crystal & space group & system & theory & remark & computed band-gap energy [eV] & lab value \\
\hline
SnC (tin carbide) & No. 225 & - & HSE06 & - & 0.0 & - \\
BeCu$_{2}$SnTe$_{4}$ (beryllium copper tin telluride) & No. 82 & - & SCAN & doubtful: the gap is so narrow that the bands may be crossed or inverted & 0.1 & - \\
intermetallic Mn$_{4}$RhPt & No. 216 & - & PBEsol+SOC & not the ground state & 0.0 & - \\
KPF6 & R-3 & +3.6% shear strain between [0001] and [11-20] & HSE06 & - & 9.7 & - \\
YGaB$_{2}$O$_{6}$ & No. 148 & - & optB86b-vdW & - & 5.1 & - \\
tetragonal perovskite SrHfO$_{3}$ & - & under uniaxial strain of +1.5% in the [110] direction, other dimensions fixed & r2SCAN0 & - & 6.7 & unstrained SrHfO3 (cubic perovskite, Pm-3m): band gap = 6.1 eV \\
PbGe4O9 & C2 & +2.4% uniaxial strain along [100] & HSEsol & - & 5.2 & - \\
C$_{4}$H$_{9}$N$_{5}$ & No. 15 & under biaxial strain of -1.5% in the (001) plane, other dimensions fixed & B3PW91 & - & 7.3 & - \\
intermetallic HgPd$_{2}$Ag & No. 225 & - & HSE06 & - & 0.0 & - \\
Sr$_{3}$PbH$_{2}$ (strontium lead hydride) & No. 63 & same cell size and shape as Ca$_{3}$PbH$_{2}$ & HSE06 & - & 0.6 & - \\
intermetallic Hf$_{2}$Ti$_{2}$IrCu & No. 123 & (001) plane strained biaxially by -3.6% & WC & - & 0.0 & - \\
Co8P8Te5Se3 & P1 & - & HSE06 & - & 1.1 & - \\
intermetallic VAu$_{2}$ & No. 63 & - & LDA & - & 0.0 & - \\
In$_{5}$Ga$_{2}$AsSb$_{6}$ & No. 160 & - & HSE06 & - & 0.0 & - \\
RuIrO4 & Pmn21 & - & PBEsol & - & 0.0 & - \\
intermetallic Mn$_{3}$Sn & No. 194 & +3.6% shear, axes [0001] and [1$\bar{1}$00] & HSE06 & - & 0.0 & - \\
intermetallic Ti$_{5}$Mo & No. 38 & - & vdW-DF2 & - & 0.0 & - \\
TlBiCl$_{6}$ (thallium bismuth chloride) & No. 166 & - & WC & - & 0.7 & - \\
Tl4CdHgSi2Te8 & P-42m & - & GW (G0W0@r2SCAN) & - & 1.4 & - \\
C$_{10}$H$_{14}$O$_{4}$Pt & No. 2 & - & DD-RSH-CAM & - & 5.4 & - \\
LuF$_{3}$ (lutetium fluoride) & No. 194 & - & LC-ωPBE & - & 15.4 & - \\
GaAl$_{4}$As$_{4}$Sb & No. 44 & (001) plane strained biaxially by +0.75% & PBEsol & - & 0.8 & - \\
TaIrGe (tantalum iridium germanide) & No. 129 & - & HSE06 & - & 0.0 & TaIrGe (cubic half-Heusler (LiAlSi-type), F-43m): band gap = 1.64 eV (ceramic, 300 K, UV-vis diffuse reflectance) \\
PtS (platinum sulfide) & No. 84 & under biaxial strain of +2% in the (100) plane, other dimensions fixed & HSE06 & - & 1.1 & unstrained PtS (tetragonal, B17, P42/mmc): optical gap = 0.8 eV (polycrystal) \\
intermetallic Sc$_{2}$Au & No. 139 & - & LDA & - & 0.0 & - \\
Ca$_{3}$Cu$_{3}$Ga$_{6}$Sn$_{2}$Si & No. 5 & - & LDA & - & 0.0 & - \\
intermetallic CaNi$_{4}$Ga$_{3}$ & No. 166 & - & r²SCAN & - & 0.0 & - \\
CaIn2Po4 & I422 & - & HSE06 & - & 0.7 & - \\
Si$_{4}$Ge$_{3}$Sn & No. 38 & pressurized to 1 GPa & HSE06 & - & 0.5 & - \\
KGeO & No. 139 & same cell size and shape as RbGeO & MVS & - & 0.0 & - \\
KNiO$_{6}$I & No. 149 & - & PBEsol & - & 1.3 & - \\
TiNi2Si6 & Immm & +2% biaxial strain in the (010) plane & PBEsol & - & 0.0 & - \\